Calculated properties

## cubic ordered Sn0.125Si0.875 (P-43m, no. 215)
GFN1-xTB (tight binding) results
H_V (empirical estimate): 5.946 GPa
longitudinal sound velocity v_l (polycrystalline): 6.950 km/s
S-wave velocity of the polycrystalline material: 3.717 km/s
Debye temperature Θ_D from the average sound velocity: 434.9 K

## cubic ordered In0.75Ga0.25N (P-43m, no. 215)
DFT (PBEsol) results
H_V (empirical estimate): 9.280 GPa
longitudinal sound velocity v_l (polycrystalline): 5.792 km/s
S-wave velocity of the polycrystalline material: 3.013 km/s
Debye temperature Θ_D from the average sound velocity: 412.4 K

## GaAs (gallium arsenide)
GFN1-xTB (tight binding) results
H_V (empirical estimate): 4.498 GPa
longitudinal sound velocity v_l (polycrystalline): 4.375 km/s
S-wave velocity of the polycrystalline material: 2.444 km/s
Debye temperature Θ_D from the average sound velocity: 280.5 K
expt.: Knoop hardness = 750 kgf/mm² (50 g load), longitudinal speed of sound = 5150 m/s, transverse speed of sound = 3.35 km/s (single crystal, 300 K, piezoelectrically active shear mode), Debye temperature = 345 K

## gray tin (Sn)
DFT (PBEsol) results
H_V (empirical estimate): 3.379 GPa
longitudinal sound velocity v_l (polycrystalline): 3.569 km/s
S-wave velocity of the polycrystalline material: 1.984 km/s
Debye temperature Θ_D from the average sound velocity: 201.8 K
expt.: Debye temperature = 210 K (gray, calorimetric, low-temperature limit); Sn (I41/amd): transverse speed of sound = 1.67 km/s (polycrystal, 295 K); Sn (body-centred tetragonal, I41/amd): Vickers hardness = 5.2 kgf/mm²; Sn (phase not stated): longitudinal speed of sound = 3.32 km/s (plate (bulk) velocity)

## In3GaP4 (P-43m)
PET-OMat-S (machine-learned potential) results
H_V (empirical estimate): 5.081 GPa
longitudinal sound velocity v_l (polycrystalline): 4.898 km/s
S-wave velocity of the polycrystalline material: 2.743 km/s
Debye temperature Θ_D from the average sound velocity: 311.0 K

## Ga4SbP3 (P-43m)
GFN1-xTB (tight binding) results
H_V (empirical estimate): 4.951 GPa
longitudinal sound velocity v_l (polycrystalline): 5.080 km/s
S-wave velocity of the polycrystalline material: 2.767 km/s
Debye temperature Θ_D from the average sound velocity: 318.9 K

## GaP (gallium phosphide)
DFT (PBE) results
H_V (empirical estimate): 7.410 GPa
longitudinal sound velocity v_l (polycrystalline): 6.065 km/s
S-wave velocity of the polycrystalline material: 3.536 km/s
Debye temperature Θ_D from the average sound velocity: 421.3 K
expt.: Knoop hardness = 8.34 GPa, longitudinal speed of sound = 6.33 km/s, transverse speed of sound = 3.75 km/s, Debye temperature = 446 K (300 K)

## cubic GaN
PET-OMAD-S (machine-learned potential) results
H_V (empirical estimate): 15.12 GPa
longitudinal sound velocity v_l (polycrystalline): 7.159 km/s
S-wave velocity of the polycrystalline material: 4.049 km/s
Debye temperature Θ_D from the average sound velocity: 596.0 K
expt.: Knoop hardness = 1830 kgf/mm², or 17.95 GPa (zincblende); GaN (P63mc): transverse speed of sound = 4.44 km/s (from the single-crystal elastic constants); GaN (wurtzite, P63mc): longitudinal speed of sound = 8 km/s, Debye temperature = 600 K